DFT results

| formula | space group | system | method | result | experiment |
|---|---|---|---|---|---|
| monoclinic Al2N5Sc2Y | C2/m | -0.5% biaxial strain in the (001) plane | r2SCAN | a-axis length 5.395 Å; b-axis lattice constant 15.66 Å; lattice parameter c 5.422 Å; ρ 4.647 g/cm³; avg. NN distance rNN 2.131 Å; minimum first-shell distance around Sc 2.174 Å | - |
| HfWN2 | P-6 | +0.8% biaxial strain in the (10-10) plane | PBEsol | mean density of states in a window of roughly ±0.4 eV centred on EF 0.169 states/eV per atom; elastic strain energy 2.646 meV atom⁻¹; mean in-plane normal stress in the tension-positive convention 4.722 GPa | - |
| monoclinic P8SiSn3Zn4 | C2 | +2.4% biaxial strain in the (001) plane, other dimensions held | HSE06 | avg. NN distance rNN 2.398 Å; minimum first-shell distance around Sn 2.511 Å; longest center-to-vertex distance in the Sn coordination polyhedron 2.573 Å | - |
| triclinic C18H10Cl2O2S2 | P-1 | - | HSE06+D3 | longest center-to-vertex distance in the O coordination polyhedron 1.224 Å | - |
| cubic Ba2NbO6Tl | Fm-3m | - | MACE-MPA-0 (machine-learned potential) | lowest q = 0 optical phonon frequency ν_opt (minus sign if imaginary) -108.1 cm^-1 | - |
| orthorhombic Bi2CdCsMgNa | Pmm2 | - | LDA | formation energy from the elements -0.42 eV atom⁻¹ | - |
| orthorhombic Cu4GeS8SiZn2 | Amm2 | - | PBEsol | average electron effective mass 0.18 m0 | - |
| monoclinic InPTe | C2/m | - | MACE-MPA-0+D3(BJ) (machine-learned potential) | G_Hill 12.86 GPa; Hill-averaged Young's modulus 32.03 GPa; Poisson's ratio (Voigt–Reuss–Hill average) 0.245 | - |
| monoclinic silica (SiO2) | Cc | +0.75% biaxial strain in the (001) plane | Tersoff (force field) | volume 16.0 Å³/atom | unstrained SiO2 (Cc): volume = 14.65 Å³/atom (diffraction) |
| CsVCl6 | F-43m | - | SevenNet-0 (machine-learned potential) | elastic Debye temperature θD 106.6 K | - |
| monoclinic Mg2PbS4Zn | Pm | - | PBEsol | median energy of optical excitations 5.112 eV | - |
| monoclinic CaO8P2Ti | C2/m | - | MACE-MPA-0 (machine-learned potential) | incompressibility 68 GPa | - |
| monoclinic CH7N7O4 | Pc | - | PET-OMAD-S+D3(BJ) (machine-learned potential) | volume 8.9 Å³/atom | volume = 9.59 Å³/atom (293 K, diffraction) |
| CO2 | R-3m | at 0.5 GPa | rVV10 | theoretical Eg^dir 7.215 eV | - |
| Sc5RuAg4 | P4/mmm | - | MS1 | mean density of states in a window of roughly ±0.2 eV centred on EF 0.661 states/eV per atom | - |
| orthorhombic Pd2V | Immm | -2% biaxial strain in the (010) plane | PET-MAD-S 1.6 (machine-learned potential) | volume 13.9 Å³/atom | unstrained Pd2V (Immm): volume = 14.18 Å³/atom (diffraction) |